Simulation summary

formula & symmetry & case & expt. & method & remark & result \\
\hline
Sb5O7I & P21/c & on the r2SCAN+rVV10 structure & optical gap = 3.3 eV (2MC, single crystal, 298 K, optical absorption edge) & HISS & - & calculated band gap 3.93 eV \\
nickel orthotellurate & R3, No. 146 & - & formation enthalpy = -1265 kJ/mol (powder, 298 K, transpiration vapour pressure) & revPBE+D3 & D3 may have made this false & ΔH$_{f}$ -0.74 eV/atom \\
ZnAs2 & P21/c & - & a = 9.287, b = 7.691, c = 8.01 Å (X-ray diffraction, on the paper's own axes) & r2SCANh & - & lattice parameter along the a axis 9.264 Å; b 7.692 Å; cell length c 8.003 Å; interaxial angle β 102.47 degrees \\
hcp osmium & - & - & shear modulus = 275.2 GPa (single crystal, Hill average of measured single-crystal constants), Young's modulus = 620 GPa (hexagonal, 298 K), Poisson's ratio = 0.25 (hcp, 298 K, annealed), C11 = 749.5 GPa (single crystal, 300 K), C12 = 229.9 GPa (single crystal, 300 K), C13 = 217.8 GPa (single crystal, 300 K) & B3LYP & - & modulus of elasticity in shear (isotropic) 260 GPa; isotropic Young's modulus 642 GPa; isotropic Poisson ratio ν 0.233; elastic tensor component C$_{11}$ 722 GPa; elastic tensor component C$_{12}$ 219 GPa; elastic tensor component C$_{13}$ 228 GPa \\